First-principles data

* ZrNi$_{5}$ (Cmmm), under uniaxial strain of -0.8% in the [010] direction: r2SCAN average volume per atom 12.0 Å^3/atom
* Hf$_{2}$Mo$_{3}$VC$_{6}$ (P3m1): PET-OMAD-S (machine-learned potential) modulus of rigidity (Hill average) 148.2 GPa, E$_{VRH}$ 377.5 GPa, elastic modulus C$_{11}$ 454.7 GPa, elastic modulus C$_{12}$ 136.7 GPa, elastic modulus C$_{13}$ 225.0 GPa, elastic modulus C$_{33}$ 426.7 GPa
* M'-GdTaO$_{4}$, sheared by +1.5% between the [010] and [100] axes: r2SCAN largest local spin magnetic moment μ$_{spin}$ 6.929 Bohr magnetons, elastic strain energy 0.646 meV/atom, shear stress σ$_{s}$ 1.092 GPa
* LaLuS$_{2}$ (R-3m): PBEsol bulk modulus B$_{0}$ 98 GPa
* GaSb: r2SCAN modulus of rigidity (Hill average) 33.01 GPa, E$_{VRH}$ 81.73 GPa, elastic modulus C$_{11}$ 82.88 GPa, elastic modulus C$_{12}$ 36.54 GPa, elastic modulus C$_{44}$ 41.84 GPa, ν$_{VRH}$ 0.238 [measured: shear modulus = 34.2 GPa (isotropic average of measured elastic constants), Young's modulus = 88 GPa (zincblende, isotropic polycrystal average), C11 = 88.5 GPa (cubic, 298 K), C12 = 41.2 GPa (302 K, ultrasonic pulse-echo), C44 = 43.3 GPa (zincblende, single crystal), Poisson's ratio = 0.248 (isotropic average of measured elastic constants)]
* La$_{2}$AuCu (P4/mmm): r2SCAN ΔH$_{f}$ -0.48 eV per atom
* CdSnN2 (I-42d): PBEsol lowest zone-centre optic mode frequency (negative when imaginary) 99.33 cm⁻¹
* tetragonal Fe2TbB2 (I4/mmm): HSE12 calculated bandgap 0.00 eV